Computed values

AM05 gives cubic Mg2 O6 Ti1 Zr1 [Fm-3m] (remark: doubtful: it includes the strain energy of another functional's geometry) a formation energy of -2.60 eV per atom.
EAM (force field) gives rhombohedral Co7 Mo3 Ti3 [R3m] a lowest optical phonon at the zone centre (negative if imaginary) of 83.24 cm⁻¹.
DFT-PBE predicts that trigonal Ga2 N3 Y1 [P3m1] has a density of 5.385 g/cm³, a mean distance to the nearest neighbour of 2.013 Å, a lattice constant a of 3.382 Å, a lattice constant c of 8.418 Å and a mean distance from the Y site to its 4 nearest neighbours of 2.203 Å.
DFT-HSE06 gives monoclinic Au1 Cr2 O4 Ru1 [C2/m] (remark: not the ground state) a magnetic moment of 1.05 μB per atom.
optB88-vdW gives monoclinic Pd2 Se3 Te1 [Pc] ((001) plane strained biaxially by -3%) a density of states within about 0.4 eV of the Fermi level of 0.506 states/eV per atom.
DFT-PBEsol predicts that cubic Cu1 O2 [Fd-3m] ((001) plane strained biaxially by +1%) has a magnetic moment of 0.00 μB per atom.
PET-OMat-S+D3(BJ) (machine-learned potential) predicts that orthorhombic Al1 As2 Ga2 P1 [Imm2] (uniaxially strained by +2.4% along [001], zero transverse strain) has an energy relative to the unstrained cell of 4.239 meV/atom and a uniaxial stress, positive in tension of 2.578 GPa.
DFT-PBE gives tetragonal Ge1 Pd1 Ti1 [P4/nmm] a lowest optical phonon at the zone centre (negative if imaginary) of 69.78 cm⁻¹.
In experiments on unstrained Ga1 In1 O4 Zn1 (R-3m), the band gap is 3.27 eV (powder, optical gap). DFT-HSE06 gives rhombohedral Ga1 In1 O4 Zn1 [R3m] ((0001) plane strained biaxially by +2.4%) a calculated band gap of 2.67 eV.
SevenNet-0 (machine-learned potential) predicts that tetragonal Br6 Cs2 Hg1 Pb1 [P4/mmm] has a shear modulus (Hill average) of 7.67 GPa, a Young's modulus (Hill average) of 20.56 GPa, an elastic constant C11 of 39.35 GPa, an elastic constant C12 of 10.68 GPa, an elastic constant C13 of 13.01 GPa and an elastic constant C33 of 40.95 GPa.
In experiments on CuZn (Pm-3m), the volume is 12.77 Å³/atom (diffraction). AM05 predicts that beta-brass (CuZn) has a volume of 12.3 Å³ per atom.
GFN1-xTB (tight binding) predicts that orthorhombic Ca1 O5 Ti2 [Pmmn] (remark: doubtful: it relaxed to a cell whose proportions differ from the given one's by over 8%) has a volume of 9.9 Å³ per atom.
DFT-PBEsol predicts that monoclinic CsHSO4 (uniaxially strained by -2.4% along [100], zero transverse strain) has a mean distance to the nearest neighbour of 1.565 Å, a shortest distance from H to its first shell of neighbours of 1.077 Å and a longest distance from H to its first shell of neighbours of 1.077 Å.
DFT-PBE gives tetragonal Eu1 Ge2 Pd2 [P4/nmm] ((110) plane strained biaxially by +0.75%) a magnetic moment of 1.38 μB per atom.
DFT-PBE predicts that 2H-CuScO2 [P63/mmc] ((0001) plane strained biaxially by -3%) (remark: doubtful) has an electron effective mass of 0.69 electron masses.
DFT (LDA) predicts that triclinic Ge1 O1 P4 Se1 Si3 [P1] has an electron effective mass of 0.31 electron masses.